Computed values

* NaGeNO (Pca21): HSE06@PBE calculated minimum vertical band gap 4.372 eV
* zinc-blende hafnium carbide, (1 1 0) surface plane, d_slab = 10.7 Å: HSE06 calculated minimum vertical band gap 1.046 eV
* Al2O3 (alumina) (R3m), (11-20) surface plane, d_slab = 7.6 Å: HSE06@PBE calculated minimum vertical band gap 4.984 eV; vs experiment: bulk Al2O3 (hR10, R-3c): band gap 8.7 eV (ceramic, >99% purity)
* ordered Sc0.5Al0.5N, thin (110)-oriented layer, ≈8-Å-thick layer, film plane {100} in the underlying cubic frame: LDA calculated minimum vertical band gap 1.178 eV
* ilmenite-type magnesium titanate: LDA calculated minimum vertical band gap 3.561 eV; vs experiment: band gap 3.7 eV (298 K)
* rhombohedral bismuth selenide, atomically thin sheet, thickness of 2 layers: HSE06@PBE calculated minimum vertical band gap 1.001 eV; vs experiment: Bi2Se3 (tetradymite-type layered, R-3m): optical gap 0.58 eV (few layers, film, 4 layers, optical absorption)
* AgBiS2 (silver bismuth sulfide) (R-3m): PBEsol+D3(BJ) calculated minimum vertical band gap 1.857 eV
* vacancy-ordered double perovskite cesium hexabromostannate (Fm-3m): PBEsol calculated minimum vertical band gap 1.274 eV
* GaAlS3 (Cc), (0 1 0) surface plane, d_slab = 12.8 Å: HSE06@PBE calculated minimum vertical band gap 3.214 eV
* Ga3AlN3P (Cm): LDA (remark: doubtful: the gap is so narrow that the bands may be crossed or inverted) calculated minimum vertical band gap 0.053 eV
* HfS3 (hafnium trisulfide) (P21/m): vdW-DF2 calculated minimum vertical band gap 1.261 eV; vs experiment: HfS3 (monoclinic ZrSe3-type, P21/m): smallest direct gap 2.3 eV (nanostructure, UV-vis-NIR absorption)
* SnO (tin monoxide) (Pmn21), atomically thin sheet, thickness of 4 layers: PBE+D3(BJ) calculated minimum vertical band gap 2.023 eV; vs experiment: bulk SnO (P4/nmm): smallest direct gap 2.27 eV
* GaAl2P3 (Imm2), (100) surface, 3.9 Å film: WC calculated minimum vertical band gap 2.198 eV
* ordered Sn0.25Si0.75 (Pmn21), (1 0 0) surface plane, H-terminated 10.1 Å slab: r2SCAN calculated minimum vertical band gap 1.208 eV
* Ca2NH (calcium nitride hydride) (P-3m1), (10-10) surface plane, d_slab = 15.0 Å: PBEsol calculated minimum vertical band gap 0.722 eV
* LiZnPS4 (lithium zinc thiophosphate) (I-4), (1 0 0) surface plane, d_slab = 5.7 Å: HSE06@PBE calculated minimum vertical band gap 4.014 eV
* Na4ZrCO6 (C2): PBE0@PBE calculated minimum vertical band gap 5.927 eV
* SnGeSe2 (Pmc21), sheet, 2 layers: HSE06@PBE calculated minimum vertical band gap 1.427 eV
* SnSb2Se2Te2 (R3m), atomically thin sheet, thickness of 2 layers: LDA (remark: doubtful: the gap is so narrow that the bands may be crossed or inverted) calculated minimum vertical band gap 0.193 eV
* trigonal yttrium oxyfluoride, (0001) surface plane, d_slab = 6.3 Å: HSE06@PBE calculated minimum vertical band gap 6.580 eV; vs experiment: bulk YOF (R-3m): band gap 7.2 eV (powder)
* BiSbSTe2 (R3m), atomically thin sheet, 1 monolayer: HSE06 calculated minimum vertical band gap 1.732 eV
* Sr2TiSnO6 (I4/m), (1 0 0) surface plane, d_slab = 5.6 Å: PBE0 calculated minimum vertical band gap 5.254 eV
* zinc-blende indium phosphide, (1 1 0) surface plane, d_slab = 6.2 Å: PBE+D4 calculated minimum vertical band gap 1.087 eV; vs experiment: bulk InP (sphalerite, F-43m): band gap 1.3 eV
* Al5P3As2 (Imm2), (100) surface, 3.9 Å film: HSE06@PBE calculated minimum vertical band gap 2.911 eV